Ca₂LaO₆Sb [Pc] (NSP calculation) was studied in r2SCAN meta-GGA, where its formation energy per atom equals -2.92 eV per atom.

ordered Ge₀.₂₅Si₀.₇₅ [P4̄m2] was studied in HSE06, with r2SCAN's spin-orbit correction, where its calculated bandgap of the PV cell absorber equals 0.87 eV.

vaterite-type BGdO₃ [C2/c] (transition: Néel) was studied in HSE06 fit to orders, where its Curie-Weiss temperature from HSE06 energy mapping equals -5 K.

chalcopyrite P₂SnZn [I4̄2d] was studied in the relaxation of a second structure type (r2SCAN), where its DFT band gap change on transformation to the α-NaFeO₂-type structure equals -1.25 eV and its relative volume change on going to the α-NaFeO₂-type phase equals -17.9 %.

Within r2SCAN meta-GGA, Na₂O₂ [Immm] is found to have a mass density of 2.51 g/cm³, an energy relative to competing phases of 10 meV atom⁻¹ and a cohesive energy (E_coh) of 3.15 eV per atom. Measurements on Na2O2 (P-62m) find a density of 2.61 g/cm³.

BiMgO₃ [R3] was studied in r2SCAN meta-GGA, where its formation energy per atom equals -1.78 eV per atom.

ZrFe4Al [F-43m] was studied in r2SCAN meta-GGA, where its largest site-resolved magnetic moment equals 2.30 μB, its magnetization equals 1.07 T, its Fermi-level spin polarization magnitude equals 22 % and its energy change from FM to the most stable non-FM ordering equals 72 meV per magnetic atom.

alpha-Al₂O₃ [R3̄c] was studied in derived from diffusion Monte Carlo on cohesion (with LDA's fixed nodes) and from the RPA on formation and cohesion (on r2SCAN's orbitals), where its cohesive-energy deficit in the random-phase approximation (RPA) equals 0.27 eV per atom.

Within r2SCAN meta-GGA, Cd2TiO4 [Fd-3m] is found to have a K0 of 156 GPa.

Al₄NdNi [Cmcm] was studied in r2SCAN meta-GGA, where its formation energy per atom equals -0.57 eV per atom.

Mn₆Sn₆Tm [P6/mmm] was studied in PBEsol+DMFT at 600 K with a fixed double counting (remark: 4f levels left out; 4f moments left out), where its magnetic-ion PDOS normalized to the total DOS at the poorer DMFT gap edge (0 when the gap is absent or determined by a wide band) equals 0.00 % and its mean persistent Mn moment (DMFT) equals 3.05 μB.

Within r2SCAN meta-GGA, N₄Th₃ [R3̄m] is found to have a V/N of 17.0 Å³/atom. Experiment gives it a volume of 16.96 Å³/atom (diffraction).

Within HSE06 hybrid DFT, Ag₂HgS₃SeSi [Cm] is found to have a calculated Eg of 1.35 eV.

Ta₃W₁₃ [Pm3̄m] was studied in r2SCAN meta-GGA, where its V/N equals 16.2 Å³/atom.

stibioclaudetite (SbAsO3) [P21/c] was studied in r2SCAN+rVV10, where its net spin moment equals 0.00 μB/atom.

Al5Sb3Te3 [Pmm2] was studied in DD-r2SCANH with spin-orbit coupling, where its Eg^dir − Eg (DD-r2SCANH) equals 0.05 eV.

Within r2SCAN meta-GGA, Cu3SbSe4 [I-42m] is found to have a V/N of 22.7 Å³/atom. When it is measured, the volume is 22.59 Å³/atom (diffraction).

Within r2SCAN meta-GGA, Al₂NiY [Cmcm] is found to have a shear modulus of elasticity of 64 GPa and an elastic modulus (E) of 158 GPa.

Ni₂SbSc₅ [I4/mcm] was studied in r2SCAN meta-GGA, where its K0 equals 80 GPa.

Within r2SCAN meta-GGA, MgMnTe4 [P21/c] is found to have a mass density of 5.65 g/cm³, an energy relative to competing phases of 3 meV atom⁻¹ and a cohesive energy (E_coh) of 2.89 eV per atom.

Within r2SCAN meta-GGA, GeNaO₅Ta [C2/c] is found to have a mass density of 5.77 g/cm³ and a cohesive energy (E_coh) of 5.89 eV per atom.

CaPb₃Te₄ [Cmmm] was studied in HSE06 hybrid DFT, where its K_HSE06 equals 41 GPa, its elastic shear modulus μ at the HSE06 level equals 25 GPa and its HSE06 Young's modulus equals 62 GPa.

K₂Te₂ [P6₃/mmc] was studied in HSE06 hybrid DFT, where its HSE06 Young's modulus equals 17 GPa, its shear modulus of elasticity equals 6.6 GPa, its K_HSE06 equals 12 GPa and its polycrystalline Poisson's ratio equals 0.268.

Within r2SCAN+U, CrF₆In₃ [Pnnm] is found to have a mass density of 4.73 g/cm³ and an energy relative to competing phases of 23 meV atom⁻¹.